DFT results

crystal	symmetry	system	functional	remark	result	experiment
CdCaRb2Cl6	P4/mmm	-	RPBE	doubtful	directionally averaged hole effective mass (harmonic mean) 2.012 m0	-
AlInAsSb	P2221	(110)-oriented surface, 13.1 Å film	DFT-LDA	doubtful: it includes the strain energy of another functional's geometry	γ_surf 0.60 J m-2	-
ordered Sn0.75Si0.25	R3m	(11-20)-oriented surface, 6.7 Å film, hydrogen-capped	DFT (PBE)	-	E_vac − E_VBM 4.74 eV	-
NbSTe	R3m	two-dimensional (2D) nanosheet, 1 layer	SevenNet-l3i5 (machine-learned potential)	doubtful: it includes the strain energy of another functional's geometry	formation energy -0.71 eV/atom	-
MoNbZr2C4	P-1	C-site B (next to 2 Mo, 1 Nb and 3 Zr), 1 in 16	r2SCAN meta-GGA	doubtful: it includes the strain energy of another functional's geometry	substitution energy E_sub 0.29 eV	-
spinel cadmium aluminate	-	-	PBE0@PBE	-	calculated bandgap energy 5.13 eV	-
PtAuSn8	C2	neutral Au-on-Sn antisite (site 2 of 2), 30-atom cell	r2SCAN meta-GGA	-	density of electronic states g(E) within roughly 0.4 eV on either side of the Fermi level 0.388 states/eV per atom	-
MoSSe	-	neutral S-site vacancy in a sheet, 36-atom cell, from the pure elements	DFT (PBEsol)	-	E_f 3.12 eV	-
L10 GaTi	-	-	DFT (PBEsol)	-	density of electronic states g(E) within roughly 0.2 eV on either side of the Fermi level 0.698 states/eV per atom; mean Fermi velocity ⟨vF⟩ 4.232 10⁵ m/s	-
NbTiC2	R-3m	C-site B, 1 in 14	MACE-MPA-0 (machine-learned potential)	-	substitution energy E_sub 0.49 eV	-
4H hexagonal silver	-	-	DFT (PBE)	doubtful	density of electronic states g(E) within roughly 0.4 eV on either side of the Fermi level 0.263 states/eV per atom	-
Ga2TeSe	-	sheet	DFT (PBE)	-	lattice parameter a 3.980 Å; mean nearest-neighbor separation 2.540 Å; out-of-plane distance between the outermost atoms 4.922 Å; average distance d_avg from Te to the 3 nearest atoms 2.660 Å	-
TiZrN2Cl2	Pmm2	-	r2SCAN+rVV10	-	atomic volume 18.1 Å3/atom	-
Bi3Tl2KS6	C2/m	-	DFT (PBEsol)	doubtful: it relaxed to a cell whose proportions differ from the given one's by over 8%	direction-averaged optical dielectric constant 12.93; n_avg (long-wavelength limit, mean over directions) 3.596	-
Sn2GeSiO8	Pm	Sn-site Al (site 2 of 2), 12.5% Al	vdW-DF-cx	doubtful	total spin magnetic moment of the cell 0.249 μ_B; largest on-site spin moment 0.036 μ_B	-
AlCo2Fe3	P4/mmm	-	r2SCAN meta-GGA	-	density of electronic states g(E) within roughly 0.2 eV on either side of the Fermi level 0.658 states/eV per atom; spin polarisation in the vicinity of the Fermi level -56.44 %; largest on-site spin moment 2.939 μ_B	-
Cs4HFI2	Cmmm	-	DFT (PBE)	-	lattice parameter a 12.46 Å; b lattice parameter 13.01 Å; c 4.315 Å	-
Ni6PtFe	Fm-3m	Fe-site Co, 1 in 4	r2SCAN meta-GGA	doubtful: it includes the strain energy of another functional's geometry	substitution energy E_sub 0.36 eV	-
SnMnCu2	Cmcm	-	MACE-MPA-0 (machine-learned potential)	without LO-TO splitting	highest Γ-point phonon frequency 193 1/cm	-
Ba2ZrSnO6	Fm-3m	Nb substituting for Sn, 1 in 4	DFT (PBEsol)	-	calculated largest spacing between adjacent energy levels near the Fermi level 3.287 eV; calculated E_LUMO − E_HOMO 0.000 eV	undoped BaZr0.5Sn0.5O3 (alloy, Pm-3m): band gap 4.2 eV (UV-vis diffuse reflectance at room temperature)
AlInSc2N4	P2/m	neutral In-site vacancy, 32-atom cell	DFT (PBEsol)	-	calculated largest spacing between adjacent energy levels near the Fermi level 1.388 eV; calculated E_LUMO − E_HOMO 0.000 eV	-
cadmium chromium selenide	I41/amd	Cd-site Fe, 1 in 4	DFT (PBEsol)	-	total spin magnetic moment of the cell 28 μ_B; largest on-site spin moment 3.109 μ_B	-
Ga4CaBaO8	Imm2	neutral Ga-site vacancy, 28-atom cell	DFT (PBEsol)	-	average nearest-neighbor outward relaxation at the defect site 0.145 Å; largest host-atom relaxation distance 0.273 Å	-
MoSeTe	P63mc	sheet, 1 layer	r2SCAN+rVV10	-	calculated min. direct gap 1.381 eV	-